Calculated properties

monoclinic Cu1 In1 Sr1 (space group C2/m) was studied in SG4, where its density of states within about 0.2 eV of the Fermi energy equals 0.532 states/eV per atom. Within r²SCAN, cubic Al1 Pt2 V1 (space group Fm-3m) (remark: without LO-TO splitting) is found to have a highest Γ-point phonon frequency of 264 cm^-1. Within GW (G0W0@r²SCAN), tetragonal C2 Cu1 Na1 (space group P4/mmm) (+1% uniaxial strain parallel to [100]) is found to have a theoretical band-gap energy of 2.06 eV. Within r²SCAN, tetragonal Cd1 Cl2 Hg1 Tl2 (space group P-4m2) is found to have a calculated density of 7.395 g cm⁻³, a mean nearest-neighbour distance of 3.028 Å, an average distance between Hg and its 4 nearest neighbours of 3.077 Å and an average distance between Cd and its 4 nearest neighbours of 3.077 Å. CsCaLaCl6 (space group P312) was studied in PET-MAD-S 1.6 (machine-learned potential) (remark: without LO-TO splitting), where its highest Γ-point phonon frequency equals 251 cm^-1. hexagonal Te2 V1 (space group P63mc) was studied in rVV10, where its softest optical mode frequency at q = 0 (negative if unstable) equals 22.70 cm^-1. Within HSE06, beta-HfMo2O8 (under biaxial strain of +1% in the (001) plane) (remark: doubtful: the cell may not be fully relaxed; without LO-TO splitting) is found to have a highest Γ-point phonon frequency of 1075 cm^-1. Within SCAN+rVV10, rock-salt TiN (space group Fm-3m) (+1% biaxial strain in the (111) plane) is found to have a density of states within about 0.2 eV of the Fermi energy of 0.411 states/eV per atom, a Fermi velocity averaged over the Fermi surface of 7.222 10⁵ m/s, an E_strained − E_unstrained of 4.262 meV/atom and a mean in-plane stress (negative in compression) of 5.806 GPa. tetragonal Cd2 Cu1 Ga1 S4 (space group I-4) was studied in PBEsol, where its elastic stiffness constant C13 equals 62.64 GPa, its elastic stiffness constant C33 equals 88.99 GPa, its elastic stiffness constant C44 equals 36.08 GPa, its Poisson's ratio (Hill) equals 0.345, its longitudinal wave velocity of the polycrystalline aggregate equals 4.735 km/s and its transverse sound velocity vt of the polycrystalline aggregate equals 2.304 km/s. trigonal Ag2 Mg2 P4 Sr3 (space group P-3m1) (under biaxial strain of +2% in the (10-10) plane) was studied in optB86b-vdW, where its theoretical band-gap energy equals 0.18 eV. orthorhombic Ge3 Ru1 Si1 W1 (space group Amm2) was studied in PBEsol, where its formation energy per atom equals -0.07 eV per atom. CsTlCu2Br2Cl2 (space group C2) was studied in BEEF-vdW, where its average electron effective mass equals 1.34 mₑ. rhombohedral Ag3 Br2 K1 Li1 N1 (space group R3m) was studied in PET-OMat-S (machine-learned potential), where its atomic volume equals 22.6 Å^3/atom. Within HSE06, monoclinic Cd3 Mg1 S1 Se1 Te2 (space group Pm) is found to have a theoretical direct band gap of 1.621 eV. Within r²SCAN+rVV10, monoclinic C2 Fe1 N2 S2 (space group C2/m) (+1.5% [100] uniaxial strain, lateral dimensions fixed) (remark: not the ground state) is found to have a highest spin magnetic moment among all atomic sites of 3.404 Bohr magnetons, an E_strained − E_unstrained of 1.541 meV/atom and an applied uniaxial stress (σ > 0 for tension) of 2.002 GPa. In the lab, unstrained C2 Fe1 N2 S2 (C2/m) shows an ordered moment of 4.95 μB (for Fe, 10 K, neutron powder diffraction). rhombohedral As2 S1 Se2 (space group R-3m) (+3% biaxial strain parallel to (0001), zero out-of-plane strain) was studied in LAK, where its theoretical band-gap energy equals 0.63 eV. Measurements on unstrained As2 S1 Se2 (amorphous) find an optical gap of 1.94 eV. tetragonal In1 N1 Sr1 (space group P4/nmm) was studied in HSE06, where its elastic stiffness constant C33 equals 157.4 GPa, its elastic stiffness constant C44 equals 44.67 GPa, its Poisson's ratio (Hill) equals 0.257, its longitudinal wave velocity of the polycrystalline aggregate equals 4.431 km/s, its transverse sound velocity vt of the polycrystalline aggregate equals 2.533 km/s and its θD from elastic constants equals 304.6 K. orthorhombic As2 Ga2 In1 N1 (space group Imm2) was studied in PET-OMAD-S (machine-learned potential), where its Hill shear modulus equals 38.36 GPa, its VRH Young's modulus equals 99.45 GPa, its Poisson's ratio (Hill) equals 0.296, its empirical Vickers hardness estimate equals 5.793 GPa, its longitudinal wave velocity of the polycrystalline aggregate equals 4.775 km/s and its transverse sound velocity vt of the polycrystalline aggregate equals 2.570 km/s. tetragonal Cu2 O2 Sr1 (space group I41/amd) (+2% [001] uniaxial strain, lateral dimensions fixed) was studied in B1WC, where its theoretical band-gap energy equals 3.11 eV. As measured, unstrained Cu2 O2 Sr1 (I41/amd) has a band gap of 3.34 eV (polycrystal, spectroscopic ellipsometry). monoclinic O3 S1 (space group P21/c) (+4.5% shear, axes [001] and [010]) was studied in HSE06+D3(BJ), where its softest optical mode frequency at q = 0 (negative if unstable) equals 39.43 cm^-1. Within PET-MAD-S 1.6 (machine-learned potential), Pb2HgSe2Te (space group P-3m1) (remark: doubtful: the cell is unstable against strain in DFT) is found to have an elastic stiffness constant C11 of 45.65 GPa, an elastic stiffness constant C12 of 60.61 GPa, an elastic stiffness constant C13 of 39.69 GPa, an elastic stiffness constant C33 of 70.09 GPa and an elastic stiffness constant C44 of -6.64 GPa. Within MACE-MPA-0 (machine-learned potential), CuY3N2S2 (space group P-4m2) is found to have an atomic volume of 20.9 Å^3/atom. Within PET-MAD-S 1.6+D3(BJ) (machine-learned potential), Li2GeSe3 (space group Imm2) (+1% biaxial strain in the (001) plane) is found to have a softest optical mode frequency at q = 0 (negative if unstable) of 51.91 cm^-1. Within GFN1-xTB (tight binding), hexagonal C1 Si1 (space group P-6m2) (+1% [11-20] uniaxial strain, lateral dimensions fixed) is found to have an E_strained − E_unstrained of 2.096 meV/atom and an applied uniaxial stress (σ > 0 for tension) of 4.177 GPa.